Simulation summary

Bi<sub>2</sub>Te<sub>2</sub>S, ultrathin sheet / RPBE+D3 / valence band maximum below the vacuum level: 5.39 eV
MnCoPd<sub>2</sub> (Pmmm), (100) in-plane biaxial strain of -1.2% / PBE / D(E) averaged from about 0.2 eV below to about 0.2 eV above E<sub>F</sub>: 0.845 states/eV per atom / average Fermi velocity: 2.976 10⁵ m/s / spin polarization near the Fermi level: -63.91 % / largest atomic spin magnetic moment: 3.705 μ_B / total energy per atom referenced to zero strain: 3.893 meV atom⁻¹ / average of the two in-plane principal stresses (tension taken as positive): -3.730 GPa
VPtTe<sub>4</sub> (P2/m), shear strain of +4.5% between the [100] and [010] directions / PBE+D3(BJ) / magnetic moment per atom: 0.27 μB/atom
SrLaScO4 (I4mm), on the lattice of SrLaAlO4 / PBEsol / wavenumber of the lowest-lying optical phonon at the Brillouin zone centre (negative if imaginary): 111.8 cm^-1 / average ε<sub>∞</sub>: 4.815 / long-wavelength index of refraction (isotropic average): 2.194 / signed birefringence (n<sub>ε</sub> − n<sub>ω</sub>): 0.005
CuNi<sub>2</sub>TeO<sub>6</sub> (R3) / MACE-MPA-0 (machine-learned potential) / wavenumber of the lowest-lying optical phonon at the Brillouin zone centre (negative if imaginary): 113.7 cm^-1
wurtzite zinc(II) oxide, +2% uniaxial strain parallel to [0001] / revPBE+D3(BJ) / total energy per atom referenced to zero strain: 2.180 meV atom⁻¹ / uniaxial stress (tension positive): 2.997 GPa
Sn4SSeTe2 (Pm, No. 6) / r2SCAN+rVV10 / cell volume per atom: 29.1 Å3/atom
Mn2Pd3Ag3 (I4mm), +1.5% uniaxial strain along [001], other dimensions held / SevenNet-l3i5 (machine-learned potential) / total energy per atom referenced to zero strain: 1.580 meV atom⁻¹ / uniaxial stress (tension positive): 2.085 GPa
NbWSe4 (P-6m2) / LDA (remark: doubtful: it includes the strain energy of another functional's geometry) / E<sub>f</sub>: -0.73 eV per atom
HfTiSi4 (Amm2) / PET-OMAD-S (machine-learned potential) / compression modulus: 133 GPa
Hf<sub>3</sub>Ti<sub>5</sub>N<sub>8</sub> (P2/m), (001) in-plane biaxial strain of +1% / r2SCAN+rVV10 / D(E) averaged from about 0.4 eV below to about 0.4 eV above E<sub>F</sub>: 0.393 states/eV per atom
Hf<sub>5</sub>CN<sub>4</sub> (R-3m) / PET-MAD-S 1.6 (machine-learned potential) / compression modulus: 224 GPa
beta-tin(IV) nitride / HSE06+D3(BJ) / theoretical E<sub>g</sub> (direct): 1.373 eV; vs experiment: Sn3N4 (γ, spinel, Fd-3m): band gap 1.6 eV (direct, approximate)
AuCoIn (P6<sub>3</sub>/mmc) / revPBE (remark: doubtful: it includes the strain energy of another functional's geometry) / E<sub>f</sub>: 0.25 eV per atom
InS (indium(II) sulfide), ultrathin sheet, ε<sub>yy</sub> = +1.5%, other strain components zero, y in-plane and ⊥ shortest lattice vector / HSE06@PBE / theoretical E<sub>g</sub> (direct): 2.349 eV
NaAs (P4/mmm) / PBEsol (remark: without LO-TO splitting) / ω<sub>max</sub>(Γ): 219 cm^-1
Hf<sub>2</sub>Si<sub>3</sub>C<sub>3</sub>Sn<sub>2</sub> (R3m) / MACE-MPA-0 (machine-learned potential) / cell volume per atom: 16.4 Å3/atom
CdVN<sub>2</sub> (R-3m) / r2SCAN / D(E) averaged from about 0.2 eV below to about 0.2 eV above E<sub>F</sub>: 0.249 states/eV per atom / average Fermi velocity: 2.227 10⁵ m/s / spin polarization near the Fermi level: 99.73 % / largest atomic spin magnetic moment: 1.051 μ_B
gray tin (elemental tin) / GFN1-xTB (tight binding) / calculated Vickers hardness (empirical relation): 2.639 GPa / polycrystalline longitudinal sound velocity: 3.783 km/s / polycrystalline shear wave velocity: 1.747 km/s / θ<sub>D</sub>^el: 180.1 K; vs experiment: Debye temperature 210 K (gray, calorimetric, low-temperature limit); Sn (I41/amd): longitudinal speed of sound 3.32 km/s (polycrystal, 295 K), transverse speed of sound 1.67 km/s (298 K); Sn (body-centred tetragonal, I41/amd): Knoop hardness 7 kgf/mm²
Ge<sub>5</sub>C<sub>7</sub> (Cm), (010) in-plane biaxial strain of -0.75% / r2SCAN / maximum first-shell C–neighbour separation r<sub>max</sub>: 2.193 angstrom / perpendicular strain ε<sub>⊥</sub> along the (010) normal: 0.452 %
Mn<sub>2</sub>SeTe (P-6m2) / revPBE / largest atomic spin magnetic moment: 4.098 μ_B
FeSi-type ruthenium monosilicide, under 4.5 GPa pressure / PBE / polycrystalline Poisson's ratio ν (Hill average): 0.298 / polycrystalline longitudinal sound velocity: 6.755 km/s / polycrystalline shear wave velocity: 3.622 km/s / θ<sub>D</sub>^el: 512.2 K
zinc-blende ZnS (F-43m) / PBE+D3(BJ) (remark: without LO-TO splitting) / ω<sub>max</sub>(Γ): 282 cm^-1; vs experiment: highest zone-centre phonon 278 cm⁻¹ (at 16 K, by Raman scattering)
SnSi<sub>3</sub>O<sub>8</sub> (P3), under 1.5 GPa pressure / PET-OMAD-S+D3(BJ) (machine-learned potential) / cell volume per atom: 16.4 Å3/atom
AlGa3P4 (R3m) / PBEsol / calculated density: 3.703 g cm⁻³ / average nearest-neighbor distance: 2.356 angstrom / unit-cell edge length a: 3.850 angstrom / cell length c: 37.73 angstrom / ⟨d⟩ from the Al site to its 4 NNs: 2.361 angstrom
CaNi2Ga9 (P6/mmm) / PBE / E<sub>f</sub>: -0.27 eV per atom
PbSi<sub>3</sub>C<sub>2</sub>Ge<sub>2</sub> (P3m1) / MACE-MPA-0 (machine-learned potential) / E<sub>f</sub>: 0.17 eV per atom
GaAlSb<sub>2</sub> (C2/m) / PET-OMAD-S (machine-learned potential) / cell volume per atom: 22.7 Å3/atom
cubic barium titanium oxide (Pm-3m), +3% uniaxial strain parallel to [111] / r2SCAN / cell volume per atom: 13.1 Å3/atom; vs experiment: unstrained BaTiO3 (Pm-3m): volume 12.89 Å³/atom (diffraction)
LaYN<sub>2</sub> (P4/mmm) / LDA / E<sub>f</sub>: -1.76 eV per atom
Ge3SeTe2 (C2/m), at 3 GPa / PBEsol (remark: doubtful: the gap is so narrow that the bands may be crossed or inverted) / theoretical E<sub>g</sub> (direct): 0.090 eV
K<sub>3</sub>NaCu<sub>4</sub>Mo<sub>4</sub>N<sub>8</sub> (I-4m2) / RPBE / D(E) averaged from about 0.4 eV below to about 0.4 eV above E<sub>F</sub>: 0.574 states/eV per atom